YSc₂In₂N₅ (Imm2), -1% equibiaxial strain in (001)
functional: optB88-vdW
calculated band gap: 0.93 eV

MnFe₂ (P-3m1), -0.75% equibiaxial strain in (10-10)
functional: DFT-PBE
magnetization M: 1.70 μB per atom

CoF2 (P42/mnm), +1.6% biaxial strain in the (001) plane
functional: r2SCAN+rVV10
largest single-site spin moment (m_max): 2.623 μB
total energy per atom referenced to zero strain: 2.707 meV per atom
average in-plane normal stress (+ tensile, − compressive): 2.327 GPa
measured: unstrained CoF2 (rutile, P42/mnm): ordered moment = 2.57 μB (powder, for Co, neutron diffraction)

Mg2CdZnS4 (Pm)
functional: MACE-MPA-0 (machine-learned potential)
bulk modulus: 56 GPa

Ti4CN3 (R-3m), -4.5% biaxial strain in the (0001) plane, other dimensions held
functional: DFT-PBE
DOS within ~0.2 eV of EF: 0.330 states/eV per atom
total energy per atom referenced to zero strain: 90.92 meV per atom
average in-plane normal stress (+ tensile, − compressive): -36.50 GPa

Pb2ZrTiO6 (P4mm)
functional: hybrid DFT (HSE06)
calculated smallest valence-to-conduction band gap at the same k-point: 3.272 eV

rock salt titanium monocarbide
functional: DFT-PBEsol
ρ: 5.021 g/cc
mean NN distance: 2.147 angstrom
length of lattice vector a: 4.295 angstrom
average distance from the C site to its 6 nearest neighbors: 2.147 angstrom
measured: density = 4.91 g/cm³ (293 K), a = 4.324 Å (powder, X-ray diffraction)

Al5P2As2Sb (R3m)
functional: DFT-PBEsol
cell volume per atom: 23.1 A^3/atom

SrCaZr₂O₆ (Imm2)
functional: SevenNet-l3i5+D3(BJ) (machine-learned potential)
remark: without LO-TO splitting
highest Γ-point phonon frequency: 783 1/cm

Hf₂NbCN₂ (Imm2)
functional: PET-MAD-S 1.6 (machine-learned potential)
remark: without LO-TO splitting
highest Γ-point phonon frequency: 611 1/cm

Lu2F3Cl3 (P-6m2)
functional: BLYP
CBM effective mass: 1.01 mₑ

KNi₃Sn₃ (Pmmn)
functional: DFT-PBE
calculated band gap on the k-point mesh, which may exceed the true gap (0 if below 0.1 eV): 0.00 eV

Mg₃SSe₂ (I-4m2)
functional: MACE-MPA-0 (machine-learned potential)
bulk modulus: 51 GPa

SnGeSiO6 (P2)
functional: DFT-PBE
ΔEf: -1.87 eV/atom

CoCu5Sn6 (R-3), -1.5% biaxial strain in the (0001) plane
functional: DFT-PBE
length of lattice vector a: 7.016 angstrom
cell parameter along the c axis: 15.62 angstrom
ρ: 8.144 g/cc
mean NN distance: 2.573 angstrom
smallest first-neighbour distance of copper: 2.549 angstrom
maximum distance from Cu to its first-shell neighbors: 2.730 angstrom

In₄AlN₅ (R3m)
functional: DFT (LDA)
ΔEf: -0.57 eV/atom